DFT results

Q: What does DFT (PBEsol) give for YScN₂ (space group C2/m) ((001)-plane biaxial strain: +1%)?
A: The cell length a is 11.06 Å, the cell length b is 3.338 Å, the unit cell dimension c is 5.715 Å, the crystallographic density D_x is 5.178 g cm⁻³, the average nearest-neighbor distance is 2.283 Å and the shortest bond length from N to its first coordination sphere is 2.242 Å.

Task: estimate the DFT (PBEsol) result for Hf₂TaC₃ (space group I4/mmm).
Answer: cell length a 3.218 Å, unit cell dimension c 13.62 Å, crystallographic density D_x 13.51 g cm⁻³ and average nearest-neighbor distance 2.245 Å

Q: What does DFT (PBE) give for Mg₆ZnO₇ (space group R3̄m)?
A: The m_h* (harmonic average over directions) is 1.508 m_0.

Task: estimate the DFT (PBE) result for HfC (space group P6₃/mmc).
Answer: density of electronic states g(E) within roughly 0.2 eV on either side of the Fermi level 0.230 states/eV per atom

Task: estimate the DFT-LDA result for LiF (space group Pm-3m) (at 6 GPa) (remark: doubtful: it includes the strain energy of another functional's geometry).
Answer: enthalpy difference with respect to the B1 phase 293.5 meV per atom

Task: estimate the PET-OMat-S (machine-learned potential) result for CrTiCN (space group Pmmm).
Answer: cell volume per atom 10 Å³ per atom

Task: estimate the EAM (force field) result for CoCu₂Al₂ (space group Imm2) (remark: doubtful: it relaxed to a cell whose proportions differ from the given one's by over 8%).
Answer: cell volume per atom 14 Å³ per atom

Task: estimate the DFT (PBE) result for corundum-type Ti2O3 (space group R-3c) (remark: doubtful).
Answer: density of electronic states g(E) within roughly 0.2 eV on either side of the Fermi level 0.411 states/eV per atom

Q: What does DFT-LDA give for PtCrO₂ (space group R3̄m) (remark: not the ground state)?
A: The cell volume per atom is 11 Å³ per atom.

Q: What does DFT (PBE) give for CdNiO₂ (space group R3̄m) (remark: doubtful)?
A: The density of electronic states g(E) within roughly 0.2 eV on either side of the Fermi level is 0.039 states/eV per atom and the spin polarisation of the electronic states near the Fermi level is 70.78 %.

Measurements on PbTiO3 (P4mm) find a volume of 12.63 Å³/atom (diffraction).
Task: estimate the r2SCAN+rVV10 result for cubic PbTiO₃ (space group Pm3̄m).
Answer: cell volume per atom 12 Å³ per atom

Q: What does LAK give for In₅P₄As (space group R3m) ([0001]–[11̄00] shear strain: +6.75%)?
A: The CBM effective mass is 0.08 m_0.